According to PBE, Cd(Mg) in MgNiH2 in P4/mmm, tetragonal (ε_biaxial = +1%, strain plane (001) in the ordered-cell basis, doping level 1/8) has a density of states within about 0.4 eV of the Fermi level of 0.172 states/eV per atom.
According to rVV10, ordered Mg0.5Cd0.5I2 in C2/m, monoclinic has an electron effective mass of 0.47 electron masses.
At the PBEsol level, Vac(K) (q = 0) in KYOS in Pmm2, orthorhombic (periodic cell with 32 atoms) shows a mean outward shift of the defect site's first shell of neighbours of 0.001 Å and a largest shift of a host atom of 0.561 Å.
At the PBE level, P(Sb) (q = 0) in ordered In0.5Ga0.5P0.5Sb0.5 in Pmm2, orthorhombic (biaxial ε∥ = -1.6%, (001) plane in the ordered lattice's basis, cell size 32 atoms, μi at pure-element values) shows a formation energy of -0.5 eV.
At the GLLB-SC level, thallium fluoride-I shows an electron effective mass of 0.40 electron masses.
According to SevenNet-l3i5 (machine-learned potential), TlBiSSe in C2/m has a formation energy of -0.4 eV per atom.
At the PBEsol level, a NaMoO2(11-20) slab in R-3m, rhombohedral (thickness t = 5.6 Å) shows an ionization energy of 2.1 eV.
At the r2SCAN level, NaHFCl in R3m, rhombohedral shows a formation energy of -1.8 eV per atom.
At the PBEsol level, VIr3 in I4/mmm shows a volume of 14 Å³ per atom. In experiments on VIr3 (Pm-3m), the volume is 13.85 Å³/atom (diffraction).
At the HSE06@PBE level, a 2D sheet of CdI2-type tin diselenide (2-layer-thick film) shows an ionization energy of 6.4 eV.
According to TPSS, Vac(Sn) (q = 0) in SnSi11 in R3, rhombohedral (periodic cell with 48 atoms) has a computed widest gap near the Fermi level of 0.208 eV and a computed gap between filled and empty levels of 0.000 eV.
At the r2SCAN level, a 2D sheet of WO2 (tungsten dioxide) shows an ionization energy of 6.6 eV.
At the PET-OMat-S (machine-learned potential) level, P(Se) in MoSSe in P-6m2, hexagonal (+2% biaxial strain in the (0001) plane, 1/8 doping) (remark: doubtful: it includes the strain energy of another functional's geometry) shows a substitution energy of 1.1 eV.
At the PBEsol level, an ordered PbS0.4Se0.4Te0.2(11-20) slab in R-3m, rhombohedral (thickness t = 4.3 Å) shows a mean distance to the nearest neighbour of 2.776 Å, a distance between the film's outermost nuclei of 2.498 Å and a shortest distance between two atoms of 2.700 Å.
According to HSE06, Ba substituting for Rb in RbMo3Te3 in P63/m (1 in 4) (remark: doubtful) has a net spin moment of the cell of 2.999 μB.
According to PBE, the (1 1 1) surface plane of Mg2Pb (magnesium plumbide) in Fm-3m, cubic (thickness t = 12.0 Å) has a work function of 3.4 eV.
According to LAK, TiTa2NbC4 in Cmmm, orthorhombic has a density of states within about 0.4 eV of the Fermi level of 0.301 states/eV per atom.
At the LDA level, WS2 (tungsten disulfide) in P6_3/mmc, hexagonal shows a computed band gap of 0.8 eV. Measurements on it find a band gap of 1.4 eV (bulk, indirect).
At the r2SCAN level, GeSi3C3Sn in R3m, rhombohedral shows a density of states within about 0.2 eV of the Fermi level of 0.121 states/eV per atom.
At the PET-MAD-S 1.6 (machine-learned potential) level, Hf3ZrNb4N8 in P-6m2 shows an elastic constant C44 of 164.0 GPa, a highest zone-centre vibration of the computed cell of 665.7 cm⁻¹, an energy of mixing from ZrNbN2 and HfNbN2 in the P3m1 structure of -0.815 meV/atom, a Poisson's ratio (Hill average) of 0.198, a longitudinal speed of sound in a polycrystal of 6.788 km/s and a transverse speed of sound in a polycrystal of 4.165 km/s.
According to PET-OMat-S (machine-learned potential), Mg(In) (site 1 of 3) in Au4In7Sn in P-43m, cubic (on 1 of 14 sublattice sites) has a substitution energy of -0.5 eV.
At the MACE-MPA-0 (machine-learned potential) level, the (110) surface of CsCl-type MgRh in Pm-3m (13.1 Å film) shows a surface energy of 1.5 J/m².
According to PBE, a Ni3Cd2Sn2(0 0 1) slab in C2/m, monoclinic (thickness t = 14.7 Å) has a work function of 4.2 eV.
At the PET-OMAD-S (machine-learned potential) level, a delafossite PdCoO2(11-20) slab (thickness t = 5.6 Å) shows a surface energy of 1.7 J/m².